Task: estimate the HSE06 result for monoclinic Ca3 O9 Si2 Zr1 (space group P21/c).
Answer: calculated band gap 6.37 eV

Q: What does G0W0 from r²SCAN give for half-Heusler LiCdP (space group F-43m) (single point on the r2SCAN geometry)?
A: The calculated band gap is 1.49 eV.
As measured, it has a band gap of 1.3 eV (half-Heusler).

Q: What does r²SCANh give for trirutile nickel tantalate (based on the r²SCAN + U crystal structure)?
A: The calculated band gap is 4.10 eV.

Q: What does r²SCAN0 give for rhombohedral thallium bismuth telluride (TlBiTe2) (space group R-3m)?
A: The calculated band gap is 1.48 eV.

Q: What does HSE06+D3 give for monoclinic I6 Pb5 S2 (space group C2/m)?
A: The calculated band gap is 2.40 eV.
As measured, I6 Pb5 S2 (C2/m) has an optical gap of 2.0 eV (single crystal, 298 K, approximate value, reflectance).

Task: estimate the HSEsol result for monoclinic calcium aluminum niobium oxide (Ca2AlNbO6) (space group P21/c).
Answer: calculated band gap 5.22 eV

Q: What does CAM-B3LYP give for LiZnN (space group F-43m) (on the r2SCAN structure)?
A: The calculated band gap is 4.85 eV.
When it is measured, the band gap is 1.91 eV (at an unstated temperature).

Q: What does SCAN give for monoclinic Ge1 In2 Na2 Se6 (space group Cc)?
A: The calculated band gap is 1.76 eV.
In the lab, it shows a band gap of 2.47 eV (monoclinic).

Task: estimate the r²SCANh result for orthorhombic copper zinc silicon sulfide (Cu2ZnSiS4) (space group Pmn21).
Answer: calculated band gap 2.53 eV
As measured, it has a band gap of 3.25 eV (orthorhombic, wurtzite-derived).

Q: What does HSE06+D3 give for TbMnO3 (space group Pnma) (remark: 4f levels left out)?
A: The calculated band gap is 2.84 eV.
In experiments on it, the smallest direct gap is 1.7 eV (single crystal, 295 K, ellipsometry).

Task: estimate the evGW0 result for Hg3AsS4Br (space group P63mc) (on the r2SCAN structure).
Answer: calculated band gap 2.78 eV
Experimentally, it has a band gap of 2.43 eV (optical absorption).

Q: What does HSE06 with spin-orbit coupling give for BaGa4Se7 (space group Pc) (on the r2SCAN+rVV10 structure)?
A: The calculated band gap is 2.51 eV.
Measurements on it find a band gap of 2.64 eV.